First-principles data

As measured, TlCuPSe3 (P21/c) has a = 7.504, b = 9.308, c = 11.35 Å (X-ray diffraction, on the paper's own axes). When TlCuPSe3 in P21/c is calculated with r2SCAN, the cell parameter a is 7.570 angstrom, the b is 9.332 angstrom and the c is 11.43 angstrom.

As measured, PbFe0.5Nb0.5O3 (alloy, rhombohedral perovskite, R3) has an ordered moment of 2.55 μB (polycrystal, for Fe, 4.2 K, neutron diffraction). We ran r2SCAN on tetragonal Pb2FeNbO6 in I4/mmm (remark: not the ground state) and found that its DOS within ~0.4 eV of EF is 0.007 states/eV per atom and its largest on-site spin moment is 4.077 μ_B.

When a neutral Al-on-Ni antisite in NiAl12 in Im-3 (52-atom cell) is calculated with PBEsol, the DOS within ~0.4 eV of EF is 0.384 states/eV per atom.

When neutral antisite germanium on the gold sublattice (Ge_{Au}) (4-fold site) in tetragonal La2MnAu3Ge4 in P-4m2 (30-atom simulation cell) is calculated with TM, the DOS within ~0.4 eV of EF is 0.472 states/eV per atom, the spin polarization P close to the Fermi level is -25.63 %, the total magnetization of the cell is 11.21 μ_B and the largest on-site spin moment is 3.642 μ_B.

When the (100) surface of tetragonal PbSnSe2 in P4/nmm (4.4-Å-thick slab) is calculated with MS0, the ionization potential (IP) is 4.82 eV.

We ran MACE-MPA-0 (machine-learned potential) on lithium at the magnesium position (Li_{Mg}) in tetragonal MgLa2Pd3As4 in P-4m2 (1 of 4 replaced) and found that its substitution energy E_sub is -0.36 eV.

We ran PET-OMat-S (machine-learned potential) on neutral antisite antimony on the nickel sublattice (Sb_{Ni}) (site 4 of 4) in tetragonal Ni9Si2Sb in P4/mmm (48-atom supercell, referenced to the pure elements) and found that its formation energy is 2.35 eV.

When orthorhombic Bi2As2Se3O4 in Amm2 is calculated with PBEsol, the volume per atom is 17.6 Å^3/atom.

In the lab, SrBi2O6 (P-31m) shows an optical gap of 1.93 eV (diffuse reflectance). When hexagonal SrBi2O6 in P6_3/mcm is calculated with EV93, the theoretical Eg is 1.51 eV.

When hexagonal CeCuAl in P-62m is calculated with PBEsol+SOC, the net magnetization is 0.14 Bohr magnetons per atom.

When nickel at the cobalt position (Ni_{Co}) in rhombohedral TlCoB2O6 in R-3 (1 of 4 replaced) is calculated with LDA+U (remark: doubtful: the cells may be in different spin or electronic states, so their differences needn't come from the stated change), the total magnetization of the cell is 13 μ_B and the largest on-site spin moment is 3.115 μ_B.

We ran LDA+U on antimony at the molybdenum position (Sb_{Mo}) (site 2 of 2) in β-magnesium molybdate in C2/m (1 of 4 replaced) and found that its total magnetization of the cell is 1 μ_B and its largest on-site spin moment is 0.299 μ_B.

When the (100) surface of orthorhombic La7Bi3N2 in Cmmm (7.7-Å-thick slab) is calculated with r2SCAN, the work function Φ is 2.64 eV.

We ran HISS on the (100) surface of orthorhombic La3Cu in Pnma (7.0-Å-thick slab) (remark: doubtful: it includes the strain energy of another functional's geometry) and found that its γ_surf is 0.81 J m⁻².

When neutral antisite lanthanum on the cobalt sublattice (La_{Co}) (4-fold site) in tetragonal La2Co3PtAs4 in P-4m2 (30-atom simulation cell) is calculated with PBEsol, the DOS within ~0.4 eV of EF is 0.487 states/eV per atom, the spin polarization P close to the Fermi level is -5.91 %, the total magnetization of the cell is 2.089 μ_B and the largest on-site spin moment is 0.985 μ_B.

When a neutral lead monovacancy (V_{Pb}) in orthorhombic CaPtPb2O6 in Cmmm (30-atom supercell, referenced to the pure elements) is calculated with HSE06 (remark: doubtful: it includes the strain energy of another functional's geometry), the formation energy is 6.52 eV.

We ran rVV10 on ScSb3Se4Te2 in Pm and found that its volume per atom is 29.2 Å^3/atom.

We ran r2SCAN on a film, in (110) orientation, of MgAuSb (~11 Å thick, indexed on the ordered crystal's axes) and found that its DOS within ~0.2 eV of EF is 0.205 states/eV per atom.

When triclinic Ba5SrZn6Ga2 in P1 (dopants close together) is calculated with PBEsol, the DOS within ~0.4 eV of EF is 0.808 states/eV per atom and the binding energy Eb of the defect pair (negative for attraction) is -0.012 eV.

We ran r2SCAN+D3(BJ) on a two-dimensional crystal of monoclinic Hf2ZrS4Se2 in C2 (3-layer) and found that its hole conductivity effective mass (directional harmonic mean) is 0.273 m0.

We ran HSEsol on the (11-20) surface of rhombohedral Mg2LaAu4Zn in R-3m (11.3-Å-thick slab) (remark: doubtful) and found that its DOS within ~0.2 eV of EF is 0.481 states/eV per atom.

When a two-dimensional crystal of monoclinic Zr2TiS4Se2 in Cm (2-layer) is calculated with HSE03 (remark: doubtful), the CBM depth below vacuum is 5.28 eV.

When the (110) surface of tetragonal Rh2CoAl3 in P4/mmm (8.3-Å-thick slab) is calculated with r2SCAN, the DOS within ~0.2 eV of EF is 0.331 states/eV per atom, the spin polarization P close to the Fermi level is -20.84 % and the largest on-site spin moment is 1.187 μ_B.

We ran PBEsol on the (100) surface of orthorhombic Nb3AsP2 in Fdd2 (5.9-Å-thick slab) and found that its theoretical Eg is 0.00 eV.